## Cu7Ag2NiPt2 in Pmmm, (001) biaxial strain, ε = -1.2%
SevenNet-0 (machine-learned potential) results
mean atomic volume: 13 Å³ per atom

## InPdLa in P-62m
PBE results
mean atomic volume: 25 Å³ per atom

## trigonal tellurium in P3_221
PET-OMat-S (machine-learned potential) results
mean atomic volume: 35 Å³ per atom
lab value: volume = 33.99 Å³/atom (diffraction)

## BST50 (BaSrTi2O6) in P4mm, ε_[110] = +1.6%, uniaxial
rigid-ion Morse (force field) results
remark: doubtful
mean atomic volume: 13 Å³ per atom

## RuGe in F-43m
PET-OMat-S (machine-learned potential) results
mean atomic volume: 21 Å³ per atom

## CoK5P2 in P6_3/mmc
PBE results
mean atomic volume: 32 Å³ per atom

## barium stannate (BaSnO3) in I4/m
PBE results
mean atomic volume: 18 Å³ per atom
lab value: BaSnO3 (Pm-3m): volume = 13.87 Å³/atom (diffraction)

## B2 YZn in Pm-3m
PET-OMAD-S (machine-learned potential) results
mean atomic volume: 22 Å³ per atom
lab value: volume = 22.90 Å³/atom (diffraction)

## Nb2TaCO2 in Cm, ε_[010] = +0.5%, uniaxial
PBE results
mean atomic volume: 11 Å³ per atom

## HfCoNiSi2 in F222, F222 order
PBE results
mean atomic volume: 14 Å³ per atom

## Mo2TaN3 in P-6m2, ε_[0001] = +1%, uniaxial
PBEsol results
mean atomic volume: 10 Å³ per atom

## SnTiSr2O6 in P4/mmm
rigid-ion Morse (force field) results
mean atomic volume: 13 Å³ per atom

## SnGeSi2O8 in Pm
r2SCAN results
mean atomic volume: 9 Å³ per atom

## MoTa in Cmmm
PBE+SOC results
mean atomic volume: 17 Å³ per atom

## ZnHgTe2 in P-4m2
WC results
mean atomic volume: 31 Å³ per atom

## Zr2LaNaO6 in P4/mmm, 6 GPa
PBE results
mean atomic volume: 14 Å³ per atom